Calculated properties

According to r²SCAN+U, MnBF5 (#2) has a magnetic moment of 0.00 μB/atom. According to r²SCAN+rVV10, K3Si2F11 (#12) has a magnetic moment of 0.00 μB/atom. At the r²SCAN+rVV10 level, ThCl2F2 (#71) shows a bulk modulus of 40 GPa. At the DFT-PBE level, Rh4CsP12 (#204) shows a formation energy of -0.55 eV/atom. At the r²SCANh level, perovskite lanthanum lutetium oxide shows a formation energy of -3.81 eV/atom. At the HSEsol level, chalcopyrite lithium indium ditelluride shows a theoretical least direct gap of 2.30 eV, a density of 4.83 g/cm³ and an energy above competing phases of -35 meV/atom. Experimentally, it has a band gap of 1.46 eV (chalcopyrite) and a density of 4.87 g/cm³ (tetragonal). According to DFT-PBE, CaNaP (#189) has a density of 2.27 g/cm³, an energy above competing phases of 28 meV/atom and a cohesive energy of 2.97 eV/atom. According to PBEsol+DMFT at 600 K, VMoO5 (vanadyl molybdate) (#85) (double counting: following, kelvin: 600) has a magnetic ions' share of the states at the poorer edge of the gap by DMFT, taken as 0 if there is no gap or a wide band sets it of 45 %. At the r²SCAN+rVV10 level, HfMnCsAsS2 (#63) shows a volume of 25.4 Å³/atom. At the DFT-r2SCAN level, InKCs2H6 (#225) shows a formation energy of -0.22 eV/atom. At the DFT-PBE level, Fe3Mn3CaGeP3 (#187) shows a formation energy of -0.47 eV/atom. According to DFT-PBE, Th2Pb3Cl14 (#5) has a volume of 66.2 Å³/atom. According to DFT-r2SCAN, SrSiTeO6 (#163) has a volume of 12.8 Å³/atom. According to HSEsol, PdLi2Cl4 (#12) has a formation energy of -1.41 eV/atom. At the HSEsol level, PbBrCl (lead bromide chloride) (#62) shows a magnetic moment of 0.00 μB/atom. At the PBEsol+DMFT at 600 K level, CaMn4Au3O12 (Im-3) (double counting: following, kelvin: 600) shows a magnetic ions' share of the states at the poorer edge of the gap by DMFT, taken as 0 if there is no gap or a wide band sets it of 0.0 %. At the DFT-r2SCAN level, Pt4Ru4Sb (#65) shows a formation energy of -0.09 eV/atom. According to DFT-r2SCAN, V5SiB2 T2 phase has a magnetic moment of 0.00 μB/atom. According to DFT-r2SCAN, AlCr3S6 (Pna21) has a magnetic moment of 0.90 μB/atom. According to DFT-r2SCAN, TaAgS3 (#62) has a magnetic moment of 0.00 μB/atom. According to DFT-r2SCAN, CrLiS2 (#164) has a largest atomic moment of 2.69 μB and a magnetisation of 0.00 T. Measurements on it find an ordered moment of 2.26 μB (powder, for Cr, neutron diffraction). At the DFT-PBE level, Sc3SnB4 (Pmmm) shows a volume of 12.8 Å³/atom. At the r²SCAN+rVV10 level, double perovskite ReCrCa2O6 shows a magnetic moment of 0.10 μB/atom. According to DFT-r2SCAN, Tl2MgF4 (I4/mmm) has a volume of 16.3 Å³/atom.